Simulation summary

- FeO [Fm-3m], -0.5% biaxial strain in the (001) plane: PW91 near-Fermi-level density of states (DOS, window half-width ≈ 0.2 eV) 0.613 states/eV per atom, average Fermi velocity 3.266 10⁵ m/s, near-E$_{F}$ spin polarization -99.84 %, largest local spin magnetic moment μ$_{spin}$ 3.639 μ_B; vs lab value: FeO (Fm-3m): ordered moment = 4.03 μB (for Fe, for the composition Fe₀.₉₉O, at 8 K, by neutron diffraction, on a powder)
- K2AgGaF6 [Fm-3m], on the lattice of K2AgInF6: GGA-PBEsol (remark: without LO-TO splitting) top zone-centre optical mode 480 1/cm
- Al$_{4}$TeSe$_{2}$S [P3m1]: MACE-MPA-0+D3(BJ) (machine-learned potential) average volume per atom 25.2 A^3/atom
- B$_{5}$P$_{3}$AsSb [R3m]: PET-OMAD-S (machine-learned potential) (remark: without LO-TO splitting) top zone-centre optical mode 774 1/cm